MnNi2Be2 in P4/mmm / DFT-r2SCAN (remark: the magnetic order is undecided) / highest magnetic moment on any atom: 3.62 Bohr magnetons / μ0M: 0.00 T / absolute spin polarisation at the Fermi level: 0.0 %
cubic OsFe in Pm-3m / DFT-r2SCAN / highest magnetic moment on any atom: 2.84 Bohr magnetons / μ0M: 0.00 T / absolute spin polarisation at the Fermi level: 0.0 % / ferromagnetic stabilization energy relative to the lowest competing magnetic order: -125.4 meV per magnetic atom
NaCuFe2Se4 in P21 / DFT-r2SCAN / highest magnetic moment on any atom: 3.45 Bohr magnetons / μ0M: 0.00 T / ferromagnetic stabilization energy relative to the lowest competing magnetic order: -435 meV per magnetic atom
tetragonal CoRbO2 in I-42d / DFT-HSE06 / highest magnetic moment on any atom: 2.83 Bohr magnetons / μ0M: 0.00 T / ferromagnetic stabilization energy relative to the lowest competing magnetic order: -272 meV per magnetic atom
orthorhombic NiTlPO4 in Pna2_1 / r2SCAN+U / highest magnetic moment on any atom: 1.69 Bohr magnetons / μ0M: 0.00 T / ferromagnetic stabilization energy relative to the lowest competing magnetic order: -5 meV per magnetic atom
monoclinic Fe3CuNa2O8 in P2 / DFT-r2SCAN / highest magnetic moment on any atom: 2.97 Bohr magnetons / μ0M: 0.00 T / ferromagnetic stabilization energy relative to the lowest competing magnetic order: -146 meV per magnetic atom
triclinic Mn3NiY4O12 in P-1 / r2SCAN+rVV10 / highest magnetic moment on any atom: 3.27 Bohr magnetons / μ0M: 0.70 T / absolute spin polarisation at the Fermi level: 100 % / ferromagnetic stabilization energy relative to the lowest competing magnetic order: 7 meV per magnetic atom
tetragonal VRaN2F4 in I-4m2 / DFT-HSE06 / highest magnetic moment on any atom: 1.93 Bohr magnetons / μ0M: 0.00 T / ferromagnetic stabilization energy relative to the lowest competing magnetic order: -57 meV per magnetic atom
trigonal Eu2SrCl6 in P-3m1 / DFT-r2SCAN (remark: the magnetic order is undecided) / highest magnetic moment on any atom: 6.91 Bohr magnetons / μ0M: 0.64 T / ferromagnetic stabilization energy relative to the lowest competing magnetic order: 0.0 meV per magnetic atom
tetragonal CrKTe in P4/nmm / r2SCAN+rVV10 / highest magnetic moment on any atom: 4.01 Bohr magnetons / μ0M: 0.00 T / ferromagnetic stabilization energy relative to the lowest competing magnetic order: -302 meV per magnetic atom
LiCr2F6 in R3 / DFT-PBE / highest magnetic moment on any atom: 2.86 Bohr magnetons / μ0M: 0.75 T / absolute spin polarisation at the Fermi level: 100 % / ferromagnetic stabilization energy relative to the lowest competing magnetic order: 24 meV per magnetic atom
Sr5Mn3O12 in R-3 / r2SCAN+U / highest magnetic moment on any atom: 2.53 Bohr magnetons / μ0M: 0.29 T / absolute spin polarisation at the Fermi level: 97 % / ferromagnetic stabilization energy relative to the lowest competing magnetic order: 4 meV per magnetic atom
orthorhombic CrLiGeO4 in Cmcm / r2SCAN+U / highest magnetic moment on any atom: 2.42 Bohr magnetons / μ0M: 0.00 T / ferromagnetic stabilization energy relative to the lowest competing magnetic order: -10 meV per magnetic atom
monoclinic FeMn3Th2 in C2 / DFT-r2SCAN / highest magnetic moment on any atom: 3.65 Bohr magnetons / μ0M: 0.00 T / absolute spin polarisation at the Fermi level: 0.0 % / ferromagnetic stabilization energy relative to the lowest competing magnetic order: -19 meV per magnetic atom
orthorhombic SnMn2KO6 in Ama2 / r2SCAN+rVV10 / highest magnetic moment on any atom: 3.27 Bohr magnetons / μ0M: 0.00 T / ferromagnetic stabilization energy relative to the lowest competing magnetic order: -16 meV per magnetic atom
tetragonal CoBiO3 in P4mm / DFT-r2SCAN / highest magnetic moment on any atom: 2.62 Bohr magnetons / μ0M: 0.00 T / ferromagnetic stabilization energy relative to the lowest competing magnetic order: -188 meV per magnetic atom [experimental value: ordered moment = 3.24 μB (tetragonal perovskite, for Co, 5 K, neutron powder diffraction)]
double perovskite CrSr2SbO6 in C2/m / DFT-r2SCAN / highest magnetic moment on any atom: 2.41 Bohr magnetons / μ0M: 0.00 T / ferromagnetic stabilization energy relative to the lowest competing magnetic order: -1 meV per magnetic atom [experimental value: CrSr2SbO6 (P-1): ordered moment = 2.368 μB (for Cr, 2 K, neutron powder diffraction)]
hexagonal Fe5Sb4 in P6_3/mmc / DFT-r2SCAN / highest magnetic moment on any atom: 2.83 Bohr magnetons / μ0M: 0.93 T / absolute spin polarisation at the Fermi level: 30 % / ferromagnetic stabilization energy relative to the lowest competing magnetic order: 5 meV per magnetic atom
trigonal Mn2NiF6 in P-31m / r2SCAN+U / highest magnetic moment on any atom: 4.26 Bohr magnetons / μ0M: 0.86 T / ferromagnetic stabilization energy relative to the lowest competing magnetic order: -32 meV per magnetic atom
triclinic RhBaF7 in P-1 / DFT-r2SCAN (remark: the magnetic order is undecided) / highest magnetic moment on any atom: 0.98 Bohr magnetons / μ0M: 0.00 T / ferromagnetic stabilization energy relative to the lowest competing magnetic order: -1 meV per magnetic atom
hexagonal NpOF2 in P6_3/mmc / r2SCAN+rVV10 / highest magnetic moment on any atom: 2.62 Bohr magnetons / μ0M: 0.00 T / ferromagnetic stabilization energy relative to the lowest competing magnetic order: -15 meV per magnetic atom
cubic NiFe in Pm-3m / DFT-PBE / highest magnetic moment on any atom: 2.81 Bohr magnetons / μ0M: 1.76 T / absolute spin polarisation at the Fermi level: 79 % / ferromagnetic stabilization energy relative to the lowest competing magnetic order: 28 meV per magnetic atom [experimental value: Fe0.5Ni0.5 (alloy, Fm-3m): ordered moment = 2.54 μB (single crystal, for Fe, 300 K, disordered, neutron scattering); NiFe (Fm-3m): saturation magnetisation = 1.6 T (300 K, saturation flux density, quasi-static)]
Tl3Fe2Br2Cl7 in C2/m / r2SCAN+U+rVV10 / highest magnetic moment on any atom: 3.93 Bohr magnetons / μ0M: 0.00 T / ferromagnetic stabilization energy relative to the lowest competing magnetic order: -84 meV per magnetic atom
monoclinic VCoCuBa3O8 in Cm / DFT-r2SCAN / highest magnetic moment on any atom: 2.77 Bohr magnetons / μ0M: 0.00 T / ferromagnetic stabilization energy relative to the lowest competing magnetic order: -77 meV per magnetic atom
cubic EuBr2 in Fm-3m / r2SCAN+rVV10 / highest magnetic moment on any atom: 6.93 Bohr magnetons / μ0M: 0.84 T / ferromagnetic stabilization energy relative to the lowest competing magnetic order: 2 meV per magnetic atom
tetragonal ScFe2Sr3O8 in P4/mmm / DFT-r2SCAN / highest magnetic moment on any atom: 3.39 Bohr magnetons / μ0M: 0.00 T / absolute spin polarisation at the Fermi level: 0.0 % / ferromagnetic stabilization energy relative to the lowest competing magnetic order: -15.4 meV per magnetic atom
MoF3 in Cmmm / r2SCAN+U / highest magnetic moment on any atom: 1.74 Bohr magnetons / μ0M: 0.00 T / ferromagnetic stabilization energy relative to the lowest competing magnetic order: -61 meV per magnetic atom [experimental value: MoF3 (rhombohedral VF3 type, R-3c): ordered moment = 3 μB (for Mo, approximate, neutron diffraction)]
MnGeO4 in I41md / DFT-r2SCAN / highest magnetic moment on any atom: 2.44 Bohr magnetons / μ0M: 0.00 T / ferromagnetic stabilization energy relative to the lowest competing magnetic order: -26 meV per magnetic atom
tetragonal Ga2MnNaAs in P4/nmm / DFT-r2SCAN / highest magnetic moment on any atom: 3.93 Bohr magnetons / μ0M: 0.00 T / absolute spin polarisation at the Fermi level: 0.0 % / ferromagnetic stabilization energy relative to the lowest competing magnetic order: -325 meV per magnetic atom
monoclinic FeMn2F6 in C2/m / DFT-PBE / highest magnetic moment on any atom: 4.14 Bohr magnetons / μ0M: 0.60 T / ferromagnetic stabilization energy relative to the lowest competing magnetic order: -63 meV per magnetic atom
monoclinic VLiO2F in Cc / r2SCAN+U+rVV10 / highest magnetic moment on any atom: 0.77 Bohr magnetons / μ0M: 0.24 T / ferromagnetic stabilization energy relative to the lowest competing magnetic order: 6 meV per magnetic atom
tetragonal Ga4MnN5 in I-4 / DFT-PBE / highest magnetic moment on any atom: 3.08 Bohr magnetons / μ0M: 0.39 T / absolute spin polarisation at the Fermi level: 100 % / ferromagnetic stabilization energy relative to the lowest competing magnetic order: 34 meV per magnetic atom